Computed values

CaSc₂Te₄ in I422, tetragonal (on the lattice of CaAl2Te4) was studied in hybrid DFT (HSE06), where its calculated Eg (direct) equals 1.457 eV, its elastic stiffness constant C11 equals 28.44 GPa, its elastic stiffness constant C12 equals 30.31 GPa, its elastic stiffness constant C13 equals 26.43 GPa, its elastic stiffness constant C33 equals 117.8 GPa and its elastic stiffness constant C44 equals -17.13 GPa. In experiments on unstrained ScVO4 (I41/amd), the optical gap is 3.49 eV (77 K, lowest band of the luminescence excitation spectrum). scheelite-type ScVO₄ in I4₁/a, tetragonal (-2.4% uniaxial strain along [110]) was studied in hybrid DFT (HSE06), where its calculated Eg (direct) equals 3.871 eV, its E_strain equals 2.324 meV/atom and its uniaxial stress (+ tensile, − compressive) equals -2.700 GPa. C4H6O2 in P21/c was studied in HSE06+D3, where its calculated Eg (direct) equals 6.889 eV and its harmonic average of the effective mass of holes over crystal directions equals 4.793 m_e. C₃H₃BrN₂O₃ in P2₁/m, monoclinic (at 2 GPa) was studied in HSE06+D3, where its calculated Eg (direct) equals 4.066 eV.